We ran HSE06+D3 on rhombohedral Bi₂Te₃ (R3̄m, no. 166) (remark: relaxed again to a volume 9% smaller than its try's) and found that its strongest IR peak position in HSE06 is 71 1/cm, its HSE06 IIR of the most intense line is 2555 km/mol per formula unit, its volume-normalised total infrared band strength at the HSE06 level is 18.64 km/mol per Å³, its HSE06-calculated ratio of the strongest infrared line's strength to the summed strength of all lines is 85 % and its HSE06 maximum zone-center phonon frequency without the non-analytical term correction is 154 1/cm. Experiment gives Bi2Te3 (R-3m) a highest zone-centre phonon of 133 cm⁻¹ (rhombohedral, 300 K, Raman). We ran HSE06 on wurtzite-derived Mg₂PN₃ and found that its strongest IR peak position in HSE06 is 997 1/cm, its HSE06 IIR of the most intense line is 1305 km/mol per formula unit, its volume-normalised total infrared band strength at the HSE06 level is 97.23 km/mol per Å³, its HSE06-calculated ratio of the strongest infrared line's strength to the summed strength of all lines is 21 % and its HSE06 maximum zone-center phonon frequency without the non-analytical term correction is 1021 1/cm. When In₇Ga₂₄BN₃₂ (P4̄3m, no. 215) is calculated with HSE06, the strongest IR peak position in HSE06 is 529 1/cm, the HSE06 IIR of the most intense line is 37122 km/mol per formula unit, the volume-normalised total infrared band strength at the HSE06 level is 78.97 km/mol per Å³, the HSE06-calculated ratio of the strongest infrared line's strength to the summed strength of all lines is 61 % and the HSE06 maximum zone-center phonon frequency without the non-analytical term correction is 768 1/cm. When AlGeTe (R3̄m, no. 166) is calculated with HSE06+D3, the strongest IR peak position in HSE06 is 278 1/cm, the HSE06 IIR of the most intense line is 382 km/mol per formula unit, the volume-normalised total infrared band strength at the HSE06 level is 5.80 km/mol per Å³, the HSE06-calculated ratio of the strongest infrared line's strength to the summed strength of all lines is 82 % and the HSE06 maximum zone-center phonon frequency without the non-analytical term correction is 420 1/cm. We ran HSE06+D3 on haydeeite (Cu₃Mg(OH)₆Cl₂) and found that its strongest IR peak position in HSE06 is 3681 1/cm, its HSE06 IIR of the most intense line is 4997 km/mol per formula unit, its volume-normalised total infrared band strength at the HSE06 level is 53.92 km/mol per Å³, its HSE06-calculated ratio of the strongest infrared line's strength to the summed strength of all lines is 49 % and its HSE06 maximum zone-center phonon frequency without the non-analytical term correction is 3681 1/cm. We ran HSE06 on RbLaO₂ (R3̄m, no. 166) and found that its strongest IR peak position in HSE06 is 187 1/cm, its HSE06 IIR of the most intense line is 2149 km/mol per formula unit, its volume-normalised total infrared band strength at the HSE06 level is 34.83 km/mol per Å³, its HSE06-calculated ratio of the strongest infrared line's strength to the summed strength of all lines is 78 % and its HSE06 maximum zone-center phonon frequency without the non-analytical term correction is 423 1/cm. When WSi₃₁ (Cm, no. 8) is calculated with HSE06, the strongest IR peak position in HSE06 is 397 1/cm, the HSE06 IIR of the most intense line is 19 km/mol per formula unit, the volume-normalised total infrared band strength at the HSE06 level is 0.33 km/mol per Å³, the HSE06-calculated ratio of the strongest infrared line's strength to the summed strength of all lines is 9 % and the HSE06 maximum zone-center phonon frequency without the non-analytical term correction is 513 1/cm.